Simulation summary

Nd₃SiN [Pm-3m] by HISS => calculated electronic band gap 0.00 eV
V₂YLaO₈ [I-4m2] by r2SCAN meta-GGA => electron effective mass 1.21 m₀
Mo₆B₃C [Amm2], -0.5% biaxial strain in the (001) plane by OFR2 => cell volume per atom 11.2 Å³/atom
CdZn3SeS2Te [Cm] by Stillinger-Weber (force field) => polycrystalline shear wave velocity 2.558 km s⁻¹, elastic Debye temperature θD 295.9 K
Ca₂SrNP [P4/mmm] by PET-OMAD-S+D3(BJ) (machine-learned potential) => formation enthalpy -1.12 eV atom⁻¹
Cd3ZnSTe3 [R3m], -3% biaxial strain in the (11-20) plane by HSE06 hybrid DFT => out-of-plane strain ε⊥ for the (11-20) orientation 2.774 %
Sb₂S₂Se [R-3m], -0.75% biaxial strain in the (0001) plane by optB86b-vdW => average in-plane normal stress (+ tensile, − compressive) -0.749 GPa
GaClBrI [P2₁/m] by DFT-LDA (remark: without LO-TO splitting) => ω_max(Γ) 398 cm^-1
RuSrSi₃ [I4mm] by DFT (PBEsol) (remark: without LO-TO splitting) => ω_max(Γ) 368 cm^-1
Fr2TlGaCl6 [Fm-3m] by PBE0-1/3 => cell volume per atom 32.5 Å³/atom
NiPd₇ [Fm-3m] by DFT-LDA => magnetic moment per atom 0.28 μ_B/atom
Li₃Na₃TePo₂ [Imm2] by r2SCAN meta-GGA => cell volume per atom 29.5 Å³/atom
Y2Pt3Si [R-3m] by DFT (PBEsol) => lowest q = 0 optical phonon frequency ν_opt (minus sign if imaginary) 66.24 cm^-1, phonon contribution to the basal-plane electrical resistivity at 300 K 29.76 μΩ-cm, phonon-induced electrical resistivity in the c direction at 300 K 10.49 μΩ-cm, EPC constant λ 0.313, conduction-electron mean free path at 300 K 8.853 nm
cesium hexafluorotitanate (Cs₂TiF₆) [P-3m1] by HSE06 hybrid DFT => cell volume per atom 19.4 Å³/atom [experiment: volume 18.59 Å³/atom (295 K, diffraction)]
ZnFe₂Y₃ [P4/mmm] by DFT (PBEsol) (remark: doubtful: it relaxed to a cell whose proportions differ from the given one's by over 8%) => magnetic moment per atom 0.41 μ_B/atom
Cu2ZnSiSeSTe2 [Cm] by HSE06 hybrid DFT => formation enthalpy -0.43 eV atom⁻¹
Al₃GaSb₃As [Pmm2], +1.5% biaxial strain in the (100) plane, other dimensions held by r2SCAN meta-GGA => total energy per atom referenced to zero strain 5.469 meV/atom, average in-plane normal stress (+ tensile, − compressive) 2.046 GPa
PbCaSeO₆ [P312] by r2SCAN meta-GGA => total (electronic + ionic) dielectric constant 12.4
AlAu₂BSe₄ [I-4] by r²SCAN+D4 => electron effective mass 0.10 m₀
LaCaSi₂ [Amm2] by DFT-LDA => cell volume per atom 23.5 Å³/atom
Mg₃CaSe₄ [Cm], at 1 GPa by r2SCAN meta-GGA (remark: without LO-TO splitting) => ω_max(Γ) 318 cm^-1
Zn₃SSe₂ [I-4m2], +2.4% biaxial strain in the (001) plane by r2SCAN meta-GGA => length of lattice vector a 4.035 angstrom, c-axis lattice parameter 16.23 angstrom, density ρ 4.855 g/cm3, avg. NN distance rNN 2.416 angstrom, shortest bond length from S to its first coordination sphere 2.375 angstrom, first-shell S bond distance (max.) 2.375 angstrom
Au₃Pd₃Nb₂Mg₄ [I4/mmm] by DFT (PBEsol) (remark: doubtful: the cell and its end members may not have kept one structure) => enthalpy of mixing ΔH_mix from the P4/mmm end members Mg₂NbPd₃ and Mg₂NbAu₃ 1.279 meV/atom
c-zirconium(IV) nitride [I-43d], -2% biaxial strain in the (001) plane by r²SCAN+SOC => cell volume per atom 10.8 Å³/atom [experiment: unstrained Zr3N4 (I-43d): volume 10.94 Å³/atom (diffraction)]